{"compound": "SiS2", "space_group": "C2", "method": "r²SCAN", "conduction-band effective mass [mₑ]": 0.64}
{"compound": "PdAu", "space_group": "Fd-3m", "method": "LAK", "calculated E_gap [eV]": 0.00}
{"compound": "Hf2Ag", "space_group": "I4/mmm", "system": "(001) biaxial strain, ε = +3%", "method": "PBEsol", "D(E) averaged from about 0.2 eV below to about 0.2 eV above EF [states/eV per atom]": 0.433, "mean Fermi speed [10⁵ m/s]": 4.220, "E_strained − E_unstrained [meV atom⁻¹]": 13.90, "average in-plane stress (σxx + σyy)/2 (tensile > 0) [GPa]": 3.582}
{"compound": "LiTi2VF11", "space_group": "C2/m", "method": "r²SCAN", "maximum local spin moment [Bohr magnetons]": 2.430}
{"compound": "HfW2TiSi4", "space_group": "Pm", "system": "-1% biaxial strain in the (001) plane", "method": "SevenNet-0 (machine-learned potential)", "cell volume per atom [Å^3/atom]": 15.0}
{"compound": "CdGePCl", "space_group": "P3m1", "system": "in the unit cell of CdSnPCl", "method": "r²SCAN", "D(E) averaged from about 0.2 eV below to about 0.2 eV above EF [states/eV per atom]": 0.264}
{"compound": "SnO2", "space_group": "P6_222", "method": "TPSS", "remark": "doubtful: it includes the strain energy of another functional's geometry", "energy per atom referenced to the Fddd structure [meV atom⁻¹]": 0.710}
{"compound": "Ti2Nb3VN6", "space_group": "Cm", "method": "PBEsol", "remark": "doubtful: it includes the strain energy of another functional's geometry", "ΔEf [eV atom⁻¹]": -1.38}
{"compound": "Ca2Cd3As3", "space_group": "P4mm", "method": "PBE", "remark": "doubtful", "D(E) averaged from about 0.2 eV below to about 0.2 eV above EF [states/eV per atom]": 0.353}
{"compound": "PbSiGe2", "space_group": "P-4m2", "method": "PET-OMat-S (machine-learned potential)", "G_VRH [GPa]": 24.46, "VRH Young's modulus [GPa]": 62.79, "elastic tensor component C11 [GPa]": 82.38, "elastic tensor component C12 [GPa]": 29.05, "elastic tensor component C13 [GPa]": 35.89, "elastic tensor component C33 [GPa]": 69.18}
{"compound": "ScZnTlC2", "space_group": "P-4m2", "system": "in the unit cell of ScZnInC2", "method": "PBEsol", "calculated E_gap [eV]": 0.00}
{"compound": "VZn3", "space_group": "Pm-3m", "system": "(001) biaxial strain, ε = -1.5%", "method": "LDA", "cell volume per atom [Å^3/atom]": 12.7, "experiment": "unstrained VZn3 (Pm-3m): volume 14.24 Å³/atom (diffraction)"}
{"compound": "Ag2Al3", "space_group": "P-3m1", "method": "PET-OMat-S (machine-learned potential)", "lowest q = 0 optical phonon frequency ν_opt (minus sign if imaginary) [1/cm]": 58.83}
{"compound": "TlSbPF", "space_group": "R3m", "system": "-0.75% uniaxial strain along [1-100]", "method": "rev-vdW-DF2", "mean lateral strain ε_lat [%]": 0.382}
{"compound": "CuSe", "space_group": "Pmmn", "system": "in the unit cell of CuTe", "method": "rVV10", "D(E) averaged from about 0.2 eV below to about 0.2 eV above EF [states/eV per atom]": 0.656, "mean Fermi speed [10⁵ m/s]": 4.216}
{"compound": "Ta2O5", "space_group": "Cmmm", "system": "(001) biaxial strain, ε = +1%", "method": "PBEsol", "calculated Eg (direct) [eV]": 2.725, "experiment": "unstrained Ta2O5 (Amm2): band gap 4.0 eV (powder, diffuse reflectance)"}
{"compound": "ScCdInO4", "space_group": "R3m", "system": "-1% biaxial strain in the (11-20) plane", "method": "PBEsol", "remark": "doubtful", "harmonic average of the effective mass of holes over crystal directions [mₑ]": 1.570}
{"compound": "Sc3AlN4", "space_group": "C2/m", "method": "GLLB-SC", "calculated E_gap [eV]": 1.65}
{"compound": "CuIn2", "space_group": "P-3m1", "system": "at 4 GPa", "method": "PET-MAD-S 1.6 (machine-learned potential)", "lowest q = 0 optical phonon frequency ν_opt (minus sign if imaginary) [1/cm]": 66.49}
{"compound": "SrSiSb", "space_group": "R3", "method": "PBEsol", "a-axis lattice constant [Å]": 10.30, "lattice parameter c [Å]": 11.40, "density ρ [g/cm³]": 4.521, "mean nearest-neighbor separation [Å]": 2.760}
{"compound": "Pt2AuCuAl12", "space_group": "P3m1", "system": "at 20 gigapascals", "method": "r²SCAN", "D(E) averaged from about 0.4 eV below to about 0.4 eV above EF [states/eV per atom]": 0.296}
{"compound": "SrSnF2I2", "system": "ultrathin sheet, in the unit cell of CaSnF2I2", "method": "PBEsol", "remark": "doubtful", "electron affinity [eV]": 3.77}
{"compound": "Fe2CoNi", "space_group": "Fm-3m", "system": "at 6 gigapascals", "method": "rVV10", "total magnetic moment per atom [μB per atom]": 1.90}
{"compound": "ZnPb2SnO5", "space_group": "P3m1", "method": "rev-vdW-DF2", "cell volume per atom [Å^3/atom]": 16.0}
{"compound": "ottemannite Sn2S3", "method": "TASK", "calculated E_gap [eV]": 1.02, "experiment": "band gap 1.1 eV"}
{"compound": "cuprite (Cu2O)", "system": "ε_[111] = +1.5%, uniaxial", "method": "GW (G₀W₀@LDA)", "calculated E_gap [eV]": 1.35, "experiment": "unstrained Cu2O (Pn-3m): band gap 2.2 eV (direct)"}
{"compound": "Bi3Te2Se", "space_group": "P3m1", "method": "HSE06", "remark": "doubtful: the step to a band edge, which was taken from another method's bands, may not hold here", "calculated E_gap [eV]": 0.36}
{"compound": "Te3MoO12", "space_group": "P4/mmm", "method": "TPSS", "remark": "doubtful: it includes the strain energy of another functional's geometry", "ΔEf [eV atom⁻¹]": -0.97}
{"compound": "double perovskite Sr2CuWO6", "method": "LDA", "D(E) averaged from about 0.2 eV below to about 0.2 eV above EF [states/eV per atom]": 0.164, "near-EF spin polarization [%]": 19.69, "maximum local spin moment [Bohr magnetons]": 0.433, "experiment": "ordered moment 0.57 μB (for Cu, at 3 K, by neutron diffraction, on a powder)"}
{"compound": "SiC", "space_group": "P3m1", "method": "RPBE", "conduction-band effective mass [mₑ]": 0.35, "experiment": "SiC (alpha, wurtzite, P63mc): electron mass 0.6 m_e (300 K)"}
{"compound": "CSi3", "space_group": "P-4m2", "method": "PBEsol", "D(E) averaged from about 0.2 eV below to about 0.2 eV above EF [states/eV per atom]": 0.147}
{"compound": "CuSnO2", "space_group": "P4mm", "system": "(001) biaxial strain, ε = -3.6%", "method": "PBE+D3(BJ)", "calculated E_gap [eV]": 0.00}